First-principles data

cubic indium arsenide (InAs) [Pa-3] | GGA-PBEsol | Voigt–Reuss–Hill shear modulus: 26.58 GPa | E_VRH: 68.69 GPa | elastic stiffness coefficient c11: 88.97 GPa | elastic stiffness coefficient c12: 38.11 GPa | elastic stiffness coefficient c44: 27.38 GPa | polycrystalline Poisson's ratio ν (Hill average): 0.292; vs experiment: InAs (F-43m): shear modulus 29.5 GPa (isotropic average of measured elastic constants), Young's modulus 76 GPa (polycrystal), Poisson's ratio 0.3
cubic ScNiP [F-43m] | r²SCAN | Voigt–Reuss–Hill shear modulus: 76.46 GPa | E_VRH: 191.6 GPa | elastic stiffness coefficient c11: 229.1 GPa | elastic stiffness coefficient c12: 79.36 GPa | elastic stiffness coefficient c44: 77.54 GPa